Calculated properties

When CHfMo5N5 (space group P3m1) (-2.25% (0001) biaxial strain) is calculated with PBE, the lattice constant a is 2.838 Å, the c-axis length is 17.39 Å, the ρ is 10.14 g/cm3, the ⟨d_NN⟩ is 2.170 Å, the minimum first-shell coordination distance d_min of Mo is 2.157 Å and the maximum distance from Mo to its first-shell neighbors is 2.201 Å.
We ran PBEsol on cubic perovskite CsF3Hg (space group Pm-3m) (+2.4% (001) biaxial strain, out-of-plane dimension fixed) and found that its calculated band gap is 0.45 eV.
When AgCo (space group R-3m) (at 3 GPa) is calculated with PBEsol, the magnetization M is 0.87 Bohr magnetons per atom.
We ran B3LYP on SnSi4Ge5 (space group I-4m2) (+2% uniaxial strain along [001]) and found that its calculated minimum vertical band gap is 1.446 eV.
When O4SiSn (space group I4_1md) (under uniaxial strain of +1% in the [001] direction) is calculated with PBE, the reciprocal of the direction-averaged inverse hole effective mass is 1.442 m0, the strain energy is 1.330 meV per atom and the longitudinal stress in uniaxial tension (+) or compression (−) is 4.191 GPa.
We ran PET-MAD-S 1.6 (machine-learned potential) on CuSe8Tl5 (space group P-42m) and found that its minimum optical phonon frequency ω_min at the Γ point (imaginary modes negative) is 32.72 1/cm.
When 27R-CSi (-1.2% (0001) biaxial strain) is calculated with PBEsol, the lattice constant a is 3.043 Å, the c-axis length is 68.21 Å, the ρ is 3.286 g/cm3, the ⟨d_NN⟩ is 1.869 Å, the minimum first-shell coordination distance d_min of C is 1.868 Å and the maximum distance from C to its first-shell neighbors is 1.892 Å. Experimentally, unstrained CSi (27R, R3m) has a = 3.073, c = 67.86 Å and a density of 3.21 g/cm³.
We ran LAK on AlBN2 (space group C2/m) (remark: doubtful: it includes the strain energy of another functional's geometry) and found that its enthalpy of formation is -0.95 eV per atom.
When Co2NiSi6 (space group P-3m1) (-1.2% (11-20) biaxial strain) is calculated with PBE, the average volume per atom is 12.7 A^3/atom.
We ran PBE on MnP-type PtSi (under uniaxial strain of +2% in the [100] direction) and found that its average volume per atom is 15.5 A^3/atom. In the lab, unstrained PtSi (Pnma) shows a volume of 14.79 Å³/atom (diffraction).
We ran PBE+D3(BJ) on Al2GaInN4 (space group Pmm2) and found that its ρ is 4.801 g/cm3, its ⟨d_NN⟩ is 1.858 Å, its lattice constant a is 3.269 Å, its cell length b is 5.430 Å, its c-axis length is 5.738 Å and its average In-site bond length (first coordination sphere) is 2.005 Å.
We ran PBEsol on As3Ga5P2 (space group R3m) and found that its reciprocal of the direction-averaged inverse hole effective mass is 0.126 m0.